Computed values

(110)-oriented FeNi2 surface [I4/mmm, #139], 8.7 Å thick
functional: LDA
electronic DOS in a window of about ±0.2 eV centered on the Fermi energy: 1.110 states/eV per atom
spin polarisation near the Fermi level: -52.89 %
largest local spin magnetic moment μ_spin: 2.883 Bohr magnetons

HgGaTeI [P3m1], sheet, 2 layers
functional: rVV10
remark: doubtful
ionization potential (IP): 4.8 eV

lithium oxide [Fm-3m, #225], Si-for-O substitution (Si_O), site fraction 1/16
functional: HSE
remark: doubtful
computed largest Eg near the Fermi energy: 2.084 eV
experimental value: undoped Li2O (Fm-3m): optical gap 6.6 eV (optical absorption)

Nb6AlSn [Pm-3, #200]
functional: AM05
electronic DOS in a window of about ±0.4 eV centered on the Fermi energy: 1.198 states/eV per atom

silica [P1, #1], Nb-for-Si substitution (Nb_Si) (site 2 of 4), site fraction 1/16
functional: MS-B86bl
total spin magnetic moment of the cell: 1 Bohr magnetons
largest local spin magnetic moment μ_spin: 0.711 Bohr magnetons

ThSi2-type yttrium disilicide [I41/amd, #141], In-for-Y substitution (In_Y), site fraction 1/10
functional: r2SCAN+rVV10
electronic DOS in a window of about ±0.4 eV centered on the Fermi energy: 0.419 states/eV per atom

(10-10)-oriented Pb6STe5 surface [P-3m1, #164], 11.7 Å thick
functional: LDA
electron affinity χ: 4.2 eV

BaOsFeO6 [P312, #149]
functional: r²SCAN
electronic DOS in a window of about ±0.4 eV centered on the Fermi energy: 0.378 states/eV per atom
largest local spin magnetic moment μ_spin: 1.621 Bohr magnetons

WVS3Se [P3m1, #156], neutral vanadium vacancy defect (Va_V) (next to 3 S and 3 Se), 36-atom supercell
functional: HSE06+D3(BJ)
remark: doubtful: the cells may differ in a second way, such as a distortion that only some of them made, so their differences needn't come from the stated change
electronic DOS in a window of about ±0.4 eV centered on the Fermi energy: 0.137 states/eV per atom
spin polarisation near the Fermi level: 36.37 %
total spin magnetic moment of the cell: 3.923 Bohr magnetons

Au5Ag4 [I4/mmm, #139], Hg-for-Au substitution (Hg_Au) (next to 4 Ag and 8 Au), site fraction 1/15
functional: vdW-DF3-opt2
electronic DOS in a window of about ±0.4 eV centered on the Fermi energy: 0.304 states/eV per atom

KLi2AsBr6 [R-3], (10-10) surface, 7.7 Å film
functional: PET-OMat-S+D3(BJ) (machine-learned potential)
surface formation energy: 0.2 J/m²

AlInGa6Te6S2 [Cm, #8]
functional: r2SCAN+D3(BJ)
electron band mass: 0.42 mₑ

(0001)-oriented Sc4Pd2Ag surface [R-3m, #166], 22.2 Å thick
functional: r2SCAN+rVV10
work function Φ: 2.8 eV

(100)-oriented MgNb2Ir2 surface [P4/mbm, #127], 7.6 Å thick
functional: GGA-PBEsol
computed bandgap energy: 0.0 eV

Mg2Ga [R32, #155]
functional: MACE-MPA-0 (machine-learned potential)
ΔHf: -0.1 eV per atom
experimental value: Mg2Ga (P-62c): formation enthalpy -27.2 kJ/mol (derived from measured fusion and liquid mixing enthalpies, fusion and mixing calorimetry)

Ta3Si5C8 [Pm, #6], Ga-for-Si substitution (Ga_Si) (site 4 of 5), site fraction 1/10
functional: r²SCAN
electronic DOS in a window of about ±0.4 eV centered on the Fermi energy: 0.345 states/eV per atom

Pb2SeTe [P4/nmm], (001) surface, 12.6 Å film
functional: HSE12
electron affinity χ: 3.5 eV

AuCu3 [Pmmm], neutral Au-on-Cu antisite (next to 4 Au and 8 Cu), 32-atom cell
functional: GGA-PBEsol
electronic DOS in a window of about ±0.4 eV centered on the Fermi energy: 0.294 states/eV per atom

rock-salt titanium nitride, Lu-for-Ti substitution (Lu_Ti), site fraction 1/16
functional: GGA-PBEsol
electronic DOS in a window of about ±0.4 eV centered on the Fermi energy: 0.383 states/eV per atom

NiCu2Al2 [R3m, #160], neutral Cu antisite on the Al site (Cu_Al) (next to 6 Al and 6 Cu), 35-atom supercell
functional: r²SCAN
electronic DOS in a window of about ±0.4 eV centered on the Fermi energy: 0.453 states/eV per atom

SrAgIn2 [Cmcm, #63], neutral In vacancy defect (Vac_In), 32-atom supercell
functional: r²SCAN
electronic DOS in a window of about ±0.4 eV centered on the Fermi energy: 0.388 states/eV per atom

titanium monosulfide [I41md, #109]
functional: HSE
remark: doubtful: it includes the strain energy of another functional's geometry
ΔHf: -1.6 eV per atom
experimental value: TiS (NiAs type, P63/mmc): formation enthalpy -271.96 kJ/mol (298 K)

Pd5HgSe [P4/mmm]
functional: GGA-PBEsol
electronic DOS in a window of about ±0.4 eV centered on the Fermi energy: 0.359 states/eV per atom

(010)-oriented MgPdGa surface [Pnma, #62], 8.3 Å thick
functional: GGA-PBEsol
work function Φ: 4.2 eV